Computed values

revPBE run on Sc2In2BN5 (R3m) finished: hole mass (harmonic mean over directions) = 0.677 m_e
GW (G0W0 from PBE) run on In2GaP3 (Imm2) finished: computed band gap = 1.5 eV
DFT (PBE) run on S2Se2SnTi, two-dimensional crystal, using the HfSnS2Se2 cell parameters finished: work function = 6.1 eV
DFT (r2SCAN) run on L12 LaPd3 (Pm-3m) finished: volume = 19 Å³ per atom; vs experiment: volume = 18.85 Å³/atom (diffraction)
PET-OMat-S+D3(BJ) (machine-learned potential) run on ordered In0.25Ga0.75Te0.5Se0.5 (No. 156), biaxial ε∥ = +1%, (0001) plane finished: volume = 29 Å³ per atom
DFT (PBE) run on Ag3Al (Fm-3m) finished: formation energy = 0.0 eV per atom
PET-OMAD-S (machine-learned potential) run on SSe2Sn6Te3 (No. 12), biaxial ε∥ = +2%, (001) plane finished: volume = 28 Å³ per atom
DFT (PBE) run on chalcopyrite As2SiZn, -3% (100) biaxial strain, out-of-plane dimension fixed finished: electron effective mass = 0.34 electron masses
GW (G0W0 from PBEsol) run on AlNbO4 (No. 115) finished: computed band gap = 3.6 eV
DFT (PBEsol) run on Al5BN3P3 (No. 8) finished: shortest distance from Al to its first shell of neighbours = 1.838 Å, longest distance from Al to its first shell of neighbours = 2.304 Å
MACE-MPA-0 (machine-learned potential) run on MgZnO2 (Cm) finished: volume = 12 Å³ per atom
PET-OMat-S (machine-learned potential) run on Ag3Al3Ni (No. 8) finished: lowest optical phonon at the zone centre (negative if imaginary) = 68.43 cm⁻¹